{"compound": "Sn3SiGe4", "space_group": "P-43m", "method": "MACE-MPA-0 (machine-learned potential)", "formation energy [eV per atom]": 0.1}
{"compound": "Y2Ni3PCl", "space_group": "R3m", "system": "+1% uniaxial strain along [0001]", "method": "DFT (PBE)", "N(E) within ~0.2 eV of EF [states/eV per atom]": 0.504, "total energy per atom referenced to zero strain [meV atom⁻¹]": 0.120, "uniaxial stress (+ tensile, − compressive) [GPa]": 0.348}
{"compound": "calcite-type GaBO₃", "system": "biaxially strained by +3% in the (101̄0) plane, cell otherwise fixed", "method": "DFT-LDA", "calculated energy band gap [eV]": 3.4}
{"compound": "CuTe2I", "space_group": "P21/c", "system": "+4.5% shear strain between [001] and [010]", "method": "r2SCAN meta-GGA", "direction-averaged hole mass mh (harmonic mean) [m_0]": 0.674}
{"compound": "β-Fe₂PO₅", "system": "+2% (001) biaxial strain", "measured": "unstrained Fe2PO5 (I41/amd): volume 11.08 Å³/atom (293 K, diffraction)", "method": "MACE-MPA-0 (machine-learned potential)", "average volume per atom [Å³/atom]": 12}
{"compound": "monoclinic Na₂H₈AsPO₁₀", "space_group": "Pm, #6", "method": "r2SCAN meta-GGA", "average volume per atom [Å³/atom]": 10}
{"compound": "YAlN2", "space_group": "P4/mmm", "method": "DFT (PBEsol)", "direction-averaged hole mass mh (harmonic mean) [m_0]": 0.180}
{"compound": "orthorhombic Al₄PAs₂Sb", "space_group": "Pmm2, #25", "method": "PET-OMat-S (machine-learned potential)", "B0 [GPa]": 65}
{"compound": "Pb2ZnSeTe2", "space_group": "P3m1", "system": "at 3 GPa", "method": "DFT-LDA", "Voigt–Reuss–Hill shear modulus [GPa]": 15.54, "VRH-averaged elastic modulus E [GPa]": 43.30, "elastic modulus C11 [GPa]": 77.93, "elastic modulus C12 [GPa]": 61.81, "elastic modulus C13 [GPa]": 59.42, "elastic modulus C33 [GPa]": 94.38}
{"compound": "tetragonal Sr₂Zr₂Ni₃O₈", "space_group": "I4/mmm, #139", "method": "DFT-LDA", "remark": "doubtful: it includes the strain energy of another functional's geometry", "formation energy [eV per atom]": -2.2}
{"compound": "W4SSe7", "space_group": "Cm", "method": "PBE0@PBE", "calculated smallest valence-to-conduction band gap at the same k-point [eV]": 2.304}
{"compound": "MgHgW2O8", "space_group": "P2", "method": "CHGNet 0.3.0 (machine-learned potential)", "lowest Γ-point phonon frequency excluding acoustic modes (imaginary reported as negative) [cm^-1]": 44.53}